Q: What does DFT (PBE) give for HfCo2 (space group No. 227) (remark: doubtful)?
A: The atomic volume is 13.6 Å3/atom.
Experiment gives it a volume of 13.68 Å³/atom (diffraction).

Q: What does DFT (PBE) give for Sc3Al2N5 (space group R-3m) (+2% biaxial strain in the (11-20) plane)?
A: The atomic volume is 10.6 Å3/atom.

Task: estimate the PET-OMAD-S (machine-learned potential) result for BiSbTe3 (space group No. 5).
Answer: atomic volume 31.8 Å3/atom

Q: What does DFT (PBE) give for ReO3-type WO3 (-1% (001) biaxial strain)?
A: The atomic volume is 13.8 Å3/atom.
In experiments on unstrained WO3 (P21/c), the volume is 13.22 Å³/atom (diffraction).

Q: What does PET-OMat-S (machine-learned potential) give for phenacite-type Ge3N4 (+2% (0001) biaxial strain)?
A: The atomic volume is 13.1 Å3/atom.

Task: estimate the DFT (PBEsol) result for Nb2MoVO8 (space group No. 6).
Answer: atomic volume 11.0 Å3/atom

Q: What does DFT (PBEsol) give for ScPb2TaO6 (space group No. 38) (+2.4% (010) biaxial strain)?
A: The atomic volume is 14.0 Å3/atom.

Q: What does MACE-MPA-0 (machine-learned potential) give for B4 MgO (-1.5% (11-20) biaxial strain)?
A: The atomic volume is 11.9 Å3/atom.
In experiments on unstrained MgO (Fm-3m), the volume is 9.34 Å³/atom (296 K, diffraction).

Q: What does DFT (PBEsol) give for ZrSi2C3 (space group No. 186)?
A: The atomic volume is 12.1 Å3/atom.

Q: What does DFT (PBEsol) give for rock-salt ScP (space group Fm-3m)?
A: The atomic volume is 18.1 Å3/atom.
When it is measured, the volume is 18.74 Å³/atom (diffraction).

Task: estimate the SevenNet-l3i5 (machine-learned potential) result for ordered BaHf0.5Zr0.5O3 (space group No. 225) (-1% (001) biaxial strain).
Answer: atomic volume 14.9 Å3/atom

Q: What does DFT (PBEsol) give for Ti3Sn (space group No. 221)?
A: The atomic volume is 17.8 Å3/atom.